DFT results

| formula | symmetry | system | lab value | method | volume per atom [Å^3/atom] |
|---|---|---|---|---|---|
| AuSnSb | F4̄3m | - | - | PBEsol | 25 |
| ErIrSi₃ | I4mm | uniaxially strained by +0.8% along [001] | - | r²SCAN | 17 |
| BaSrNb4O12 | P2/m | +2.4% biaxial strain in the (100) plane | - | r²SCAN | 14 |
| ScTa₃ | Fm3̄m | - | - | r²SCAN | 19 |
| zirconium triselenide (ZrSe₃) | Cmcm | biaxially strained by -2% in the (010) plane | unstrained ZrSe3 (P21/m): volume = 23.74 Å³/atom (diffraction) | r2SCAN+D3(BJ) | 24 |
| YTiTa2O8 | P2 | - | - | r²SCAN | 12 |
| Mg₃Ru₂In₂ | R3̄m | - | - | PBEsol | 18 |
| CdZr₂Mo | P4/mmm | - | - | r²SCAN | 20 |
| TaRuMn₂O₈ | Imm2 | - | - | PBE+U | 11 |
| V₄Cu | Fmmm | at p = 12 GPa | - | r²SCAN | 12 |
| yttrium hypocarbide electride | - | biaxially strained by -1.5% in the (101̄0) plane | unstrained Y2C (R-3m): volume = 22.71 Å³/atom (diffraction) | PBEsol | 22 |
| magnesium pyrovanadate (Mg₂V₂O₇) | C2/m | - | Mg2V2O7 (P-1): volume = 12.13 Å³/atom (diffraction) | r²SCAN | 12 |